First-principles data

| formula | space group | system | functional | remark | result | lab value |
|---|---|---|---|---|---|---|
| antiperovskite Sc3InN (111) | Pm-3m, #221 | - | r²SCAN | - | specific surface energy 1.80 J/m^2 | - |
| InRh(BO3)2 | R-3, #148 | - | HSE06 | - | computed min. direct gap 4.10 eV | - |
| beta-sodium aluminum dioxide | - | - | r²SCAN | - | volume 12.3 A^3/atom | - |
| K2SnO2 | P2_12_12_1, #19 | - | HSE06 | - | computed energy gap 3.18 eV | - |
| Sn3GeS8 | P-4, #81 | - | r2SCAN+rVV10 | - | computed energy gap 2.31 eV | - |
| Pr2PdO4 | I4/mmm, #139 | - | HSE06 | 4f levels left out | computed min. direct gap 1.27 eV | - |
| Y2Zn (100) | Pnma, #62 | - | r²SCAN | - | specific surface energy 1.25 J/m^2 | - |
| LiZnGa3As4 | I222, #23 | - | HSEsol | - | volume 20.5 A^3/atom | - |
| Ti6CN5 | C2/m, #12 | - | r²SCAN | - | B0 288 GPa | - |
| NaBe6Br13 | R-3 | - | r2SCAN+rVV10 | - | modulus of rigidity (G) 8 GPa; Young's modulus E 20 GPa | - |
| BaCu9Al4 | I4/mcm | - | r²SCAN | - | B0 106 GPa | - |
| MnHfMoO7 (0001) | P-3, #147 | - | r2SCAN+U+rVV10 | - | ionisation potential from a semi-local functional 9.30 eV; electron affinity at the semilocal level 6.77 eV | - |
| Ca3FeO4 | Cm, #8 | - | HSE06 | - | computed min. direct gap 3.16 eV | - |
| Rb2BeSiTe2Se2 | C2/c, #15 | - | r2SCAN+rVV10 | - | surface energy weighted by Wulff facet area fractions 0.25 J/m^2; percentage area of the main crystallographic form in the equilibrium habit 38 %; Wulff shape flatness 1.07; elongation of the Wulff shape 2.45; particle sphericity from the Wulff construction 0.83; formation energy ΔEf for a 5 nm crystallite -0.822 eV per atom | - |
| Ca2Be3SnAs4 | R-3m, #166 | - | r2SCAN+rVV10 | - | surface energy weighted by Wulff facet area fractions 0.34 J/m^2; percentage area of the main crystallographic form in the equilibrium habit 58 %; Wulff shape flatness 2.88; elongation of the Wulff shape 1; particle sphericity from the Wulff construction 0.71; formation energy ΔEf for a 5 nm crystallite -0.644 eV per atom | - |
| TiVC2 (100) | I4_1/amd, #141 | - | r²SCAN | - | specific surface energy 1.49 J/m^2 | - |
| PtTi5O12 | F222, #22 | - | r2SCAN+U | - | total magnetic moment per atom 0.00 μB per atom | - |
| tetragonal SiS2 | I-42d | - | r2SCAN+rVV10 | - | volume 21.6 A^3/atom | volume = 21.34 Å³/atom (diffraction) |
| rock-salt BaO | Fm-3m | - | r2SCAN, at 300 K with vibrations | - | equilibrium volume at 300 K (r2SCAN + phonons) 21.62 A^3/atom | - |
| HfPt2 | Fm-3m | (210) surface | r²SCAN | perhaps lowered by a distortion | specific surface energy 1.08 J/m^2 | - |
| LaAg5 (0001) | P6/mmm, #191 | - | the study of adsorption in HSE06 (starting from r2SCAN's structures) | - | ΔE_H* (HSE06) -0.27 eV; CO adsorption energy (HSE06) -0.61 eV; HSE06 adsorption energy of H relative to that of CO 0.34 eV | - |
| Bi2MoO6 | Aea2 | - | HSE06 | - | E_form -1.54 eV per atom | - |
| RbLiMg2Al2V4Si16O48 | P-1 | - | r²SCAN | - | B0 43 GPa | - |
| ZrGe2O6 | P-31m, #162 | - | r²SCAN | - | total magnetic moment per atom 0.00 μB per atom | - |
| CoRh3 | P63/mmc | (30-31) surface | r²SCAN | - | E_vac − EF 4.89 eV | - |
| Y6Ti17O43 | F-43m, #216 | - | r²SCAN | - | volume 12.6 A^3/atom | - |
| Be2BPN4 | I-42m, #121 | - | r²SCAN | - | computed min. direct gap 4.02 eV | - |
| TiB4O2N4 | P3 | neutral N vacancy, N-rich | r²SCAN | - | ΔEf 6.78 eV | - |
| Bi2MgO6 | P42/mnm | - | r²SCAN | - | crystal density 7.81 g/cm^3; energy above the lowest-energy combination of other phases 14 meV per atom; cohesive energy per atom 3.98 eV per atom | - |
| K2LiGdH6 | Fm-3m | - | an estimate of Ce³⁺'s light (PBEsol ΔSCF and a learned potential's force constants, scaled to measurement) | in a strongly distorted host | estimated Ce³⁺ 5d→4f emission energy 1.64 eV | - |
| Mo3N2 (01-12) | R-3m, #166 | - | r²SCAN | - | specific surface energy 2.78 J/m^2 | - |
| Re3GeAs6 | I4/mmm, #139 | - | r2SCAN+rVV10 | - | volume 16.6 A^3/atom | - |